Computed values

We ran PET-OMAD-S+D3(BJ) (machine-learned potential) on GaAl2P2As [Imm2] and found that its mean lattice thermal conductivity at 300 K is 29.30 W/(m K) and its mean lattice thermal conductivity at 300 K with a single isotope of each element is 29.70 W/(m K).

When HfGe2SiO8 [I-4m2] is calculated with GGA-PBEsol (remark: doubtful), the mean lattice thermal conductivity at 300 K is 1.930 W/(m K), the lattice thermal conductivity across the c axis at 300 K is 1.827 W/(m K) and the mean lattice thermal conductivity at 300 K with a single isotope of each element is 1.932 W/(m K).

When MgZn2S2Te [Imm2] (uniaxial [100] strain of -0.8%) is calculated with PET-OMAD-S (machine-learned potential), the mean lattice thermal conductivity at 300 K is 8.552 W/(m K) and the mean lattice thermal conductivity at 300 K with a single isotope of each element is 8.892 W/(m K).

We ran GGA-PBEsol on Ta2O5 [Pmmn] and found that its mean lattice thermal conductivity at 300 K is 11.74 W/(m K) and its mean lattice thermal conductivity at 300 K with a single isotope of each element is 11.74 W/(m K). In the lab, Ta2O5 (phase not stated) shows a thermal conductivity of 0.2 W/(m K) (thin film coating, photothermal displacement).

We ran GGA-PBEsol on Li12Bi3Sb [Pm-3m] and found that its mean lattice thermal conductivity at 300 K is 2.045 W/(m K) and its mean lattice thermal conductivity at 300 K with a single isotope of each element is 2.055 W/(m K).

We ran PET-MAD-S 1.6 (machine-learned potential) on PbSi3 [P3m1] (remark: metallic, and in good metals electrons carry most of the heat; the lattice part leaves out scattering by electrons, so may be too high) and found that its mean lattice thermal conductivity at 300 K is 26.22 W/(m K), its lattice thermal conductivity across the c axis at 300 K is 31.45 W/(m K), its lattice thermal conductivity along the c axis at 300 K is 15.77 W/(m K) and its mean lattice thermal conductivity at 300 K with a single isotope of each element is 27.05 W/(m K).

We ran r2SCAN meta-GGA on Li2PbSe2 [P-3m1] and found that its mean lattice thermal conductivity at 300 K is 1.798 W/(m K), its lattice thermal conductivity across the c axis at 300 K is 1.722 W/(m K), its lattice thermal conductivity along the c axis at 300 K is 1.950 W/(m K) and its mean lattice thermal conductivity at 300 K with a single isotope of each element is 1.811 W/(m K).

We ran PET-MAD-S 1.6 (machine-learned potential) on ordered In0.75Al0.25P0.25As0.75 [P3m1] and found that its mean lattice thermal conductivity at 300 K is 18.45 W/(m K), its lattice thermal conductivity across the c axis at 300 K is 20.61 W/(m K), its lattice thermal conductivity along the c axis at 300 K is 14.13 W/(m K) and its mean lattice thermal conductivity at 300 K with a single isotope of each element is 18.48 W/(m K).

When CdO [F-43m] is calculated with r2SCAN meta-GGA, the mean lattice thermal conductivity at 300 K is 16.49 W/(m K) and the mean lattice thermal conductivity at 300 K with a single isotope of each element is 17.12 W/(m K).

We ran PET-MAD-S 1.6 (machine-learned potential) on In5GaP5As [Pmm2] and found that its mean lattice thermal conductivity at 300 K is 24.64 W/(m K) and its mean lattice thermal conductivity at 300 K with a single isotope of each element is 24.79 W/(m K).

When ordered Sc0.25Al0.75N [Amm2] is calculated with PET-MAD-S 1.6 (machine-learned potential), the mean lattice thermal conductivity at 300 K is 89.58 W/(m K) and the mean lattice thermal conductivity at 300 K with a single isotope of each element is 89.65 W/(m K).

When theta-Al2O3 is calculated with PET-OMAD-S (machine-learned potential), the mean lattice thermal conductivity at 300 K is 34.67 W/(m K) and the mean lattice thermal conductivity at 300 K with a single isotope of each element is 34.73 W/(m K). When Al2O3 (phase not stated) is measured, the thermal conductivity is 0.4 W/(cm K) (ceramic, 99.5% Al2O3).

When SrMg2As2 [P-3m1] is calculated with PET-OMAD-S (machine-learned potential), the mean lattice thermal conductivity at 300 K is 6.478 W/(m K), the lattice thermal conductivity across the c axis at 300 K is 6.530 W/(m K), the lattice thermal conductivity along the c axis at 300 K is 6.374 W/(m K) and the mean lattice thermal conductivity at 300 K with a single isotope of each element is 6.542 W/(m K).

When SnO2 [Fddd] is calculated with PET-OMat-S+D3(BJ) (machine-learned potential), the mean lattice thermal conductivity at 300 K is 17.85 W/(m K) and the mean lattice thermal conductivity at 300 K with a single isotope of each element is 18.25 W/(m K). In the lab, SnO2 (P42/mnm) shows a thermal conductivity of 30.3 W/(m K) (ceramic, 311 K, 98% SnO2, bulk density 6.62 g/cm3).

When zinc-blende AlP [F-43m] (+3% biaxial strain in the (111) plane) is calculated with PET-OMAD-S (machine-learned potential), the mean lattice thermal conductivity at 300 K is 73.35 W/(m K), the lattice thermal conductivity across the c axis at 300 K is 72.16 W/(m K), the lattice thermal conductivity along the c axis at 300 K is 75.74 W/(m K) and the mean lattice thermal conductivity at 300 K with a single isotope of each element is 73.35 W/(m K). In experiments on unstrained AlP (F-43m), the thermal conductivity is 0.9 W/(cm K) (300 K). In experiments on unstrained AlP (zincblende, F-43m), the thermal conductivity is 90 W/(m K) (298 K).

We ran PET-OMAD-S (machine-learned potential) on TiGeO4 [I-4m2] (+1% biaxial strain in the (001) plane) and found that its mean lattice thermal conductivity at 300 K is 16.60 W/(m K), its lattice thermal conductivity across the c axis at 300 K is 18.10 W/(m K), its lattice thermal conductivity along the c axis at 300 K is 13.61 W/(m K) and its mean lattice thermal conductivity at 300 K with a single isotope of each element is 16.83 W/(m K).

When LiTiRhGe [F-43m] is calculated with GGA-PBEsol (remark: doubtful: two programs disagree under PBEsol), the mean lattice thermal conductivity at 300 K is 20.35 W/(m K) and the mean lattice thermal conductivity at 300 K with a single isotope of each element is 21.57 W/(m K).

We ran GGA-PBEsol on rock-salt SrO [Fm-3m] and found that its mean lattice thermal conductivity at 300 K is 11.97 W/(m K) and its mean lattice thermal conductivity at 300 K with a single isotope of each element is 12.01 W/(m K). In experiments on it, the thermal conductivity is 5 W/(m K) (cubic, 293 K).

We ran r2SCAN meta-GGA on GaSb and found that its mean lattice thermal conductivity at 300 K is 38.19 W/(m K) and its mean lattice thermal conductivity at 300 K with a single isotope of each element is 39.20 W/(m K). When it is measured, the thermal conductivity is 0.33 W/(cm K) (zincblende).

When Ga4In2As5Sb [P3m1] is calculated with r2SCAN meta-GGA (remark: doubtful; metallic, and in good metals electrons carry most of the heat; the lattice part leaves out scattering by electrons, so may be too high), the mean lattice thermal conductivity at 300 K is 9.069 W/(m K), the lattice thermal conductivity across the c axis at 300 K is 11.36 W/(m K), the lattice thermal conductivity along the c axis at 300 K is 4.482 W/(m K) and the mean lattice thermal conductivity at 300 K with a single isotope of each element is 9.195 W/(m K).

When zinc-blende MgTe is calculated with r2SCAN meta-GGA, the mean lattice thermal conductivity at 300 K is 18.84 W/(m K) and the mean lattice thermal conductivity at 300 K with a single isotope of each element is 19.98 W/(m K).

When InAl2Sb3 [Imm2] is calculated with PET-OMat-S (machine-learned potential), the mean lattice thermal conductivity at 300 K is 14.41 W/(m K) and the mean lattice thermal conductivity at 300 K with a single isotope of each element is 14.54 W/(m K).

We ran PET-OMat-S (machine-learned potential) on In4Bi3Sb [P-43m] (remark: metallic, and in good metals electrons carry most of the heat; the lattice part leaves out scattering by electrons, so may be too high) and found that its mean lattice thermal conductivity at 300 K is 2.894 W/(m K) and its mean lattice thermal conductivity at 300 K with a single isotope of each element is 2.895 W/(m K).

When Lu2O2Se [P-3m1] is calculated with PET-MAD-S 1.6 (machine-learned potential), the mean lattice thermal conductivity at 300 K is 14.08 W/(m K), the lattice thermal conductivity across the c axis at 300 K is 16.21 W/(m K), the lattice thermal conductivity along the c axis at 300 K is 9.821 W/(m K) and the mean lattice thermal conductivity at 300 K with a single isotope of each element is 14.57 W/(m K).

We ran PET-OMat-S (machine-learned potential) on ZnSnAs2 [R3m] and found that its mean lattice thermal conductivity at 300 K is 9.451 W/(m K), its lattice thermal conductivity across the c axis at 300 K is 11.27 W/(m K), its lattice thermal conductivity along the c axis at 300 K is 5.808 W/(m K) and its mean lattice thermal conductivity at 300 K with a single isotope of each element is 9.681 W/(m K). When ZnSnAs2 (I-42d) is measured, the thermal conductivity is 5.6 W/(m K) (polycrystal, 300 K, flash thermal diffusivity). When ZnSnAs2 (chalcopyrite, I-42d) is measured, the thermal conductivity is 15 W/(m K) (300 K).

When SrZrO2Te [P4mm] is calculated with r2SCAN meta-GGA (remark: doubtful: two programs disagree under PBEsol), the mean lattice thermal conductivity at 300 K is 8.546 W/(m K), the lattice thermal conductivity across the c axis at 300 K is 10.12 W/(m K) and the mean lattice thermal conductivity at 300 K with a single isotope of each element is 8.672 W/(m K).

When ordered Sc0.5Al0.5N [P3m1] is calculated with PET-OMat-S (machine-learned potential), the mean lattice thermal conductivity at 300 K is 59.85 W/(m K), the lattice thermal conductivity across the c axis at 300 K is 62.78 W/(m K), the lattice thermal conductivity along the c axis at 300 K is 54.01 W/(m K) and the mean lattice thermal conductivity at 300 K with a single isotope of each element is 59.89 W/(m K).

We ran PET-MAD-S 1.6 (machine-learned potential) on GeSi5 [Imm2] (uniaxial [010] strain of -1.5%) and found that its mean lattice thermal conductivity at 300 K is 65.57 W/(m K) and its mean lattice thermal conductivity at 300 K with a single isotope of each element is 72.13 W/(m K).

When BN [P-6m2] is calculated with r²SCAN+rVV10 (remark: doubtful), the mean lattice thermal conductivity at 300 K is 237.3 W/(m K), the lattice thermal conductivity across the c axis at 300 K is 353.1 W/(m K), the lattice thermal conductivity along the c axis at 300 K is 5.543 W/(m K) and the mean lattice thermal conductivity at 300 K with a single isotope of each element is 297.8 W/(m K). In experiments on BN (hexagonal (α-BN), P63/mmc), the thermal conductivity is 2.9 W/(m K) (along c). In experiments on BN (hexagonal, P63/mmc), the thermal conductivity is 585 W/(m K) (in the basal plane, bulk, boron-10 isotopically enriched). In experiments on BN (zinc blende, F-43m), the thermal conductivity is 7.4 W/(cm K) (300 K, highest experimentally achieved).

When ordered Mg0.4Zn0.6O [I-4m2] is calculated with r2SCAN meta-GGA, the mean lattice thermal conductivity at 300 K is 29.14 W/(m K), the lattice thermal conductivity across the c axis at 300 K is 33.74 W/(m K) and the mean lattice thermal conductivity at 300 K with a single isotope of each element is 31.29 W/(m K).

We ran PET-OMat-S (machine-learned potential) on CaMg2Sb2 [P-3m1] (+1% biaxial strain in the (0001) plane) and found that its mean lattice thermal conductivity at 300 K is 3.942 W/(m K), its lattice thermal conductivity across the c axis at 300 K is 4.020 W/(m K), its lattice thermal conductivity along the c axis at 300 K is 3.786 W/(m K) and its mean lattice thermal conductivity at 300 K with a single isotope of each element is 3.980 W/(m K). As measured, unstrained CaMg2Sb2 (P-3m1) has a thermal conductivity of 4.55 W/(m K) (polycrystal, 295 K, laser flash).

We ran PET-OMAD-S+D3(BJ) (machine-learned potential) on InAl2BN4 [P-42m] (pressurized to 10 GPa) and found that its mean lattice thermal conductivity at 300 K is 68.61 W/(m K), its lattice thermal conductivity across the c axis at 300 K is 71.38 W/(m K), its lattice thermal conductivity along the c axis at 300 K is 63.08 W/(m K) and its mean lattice thermal conductivity at 300 K with a single isotope of each element is 69.40 W/(m K).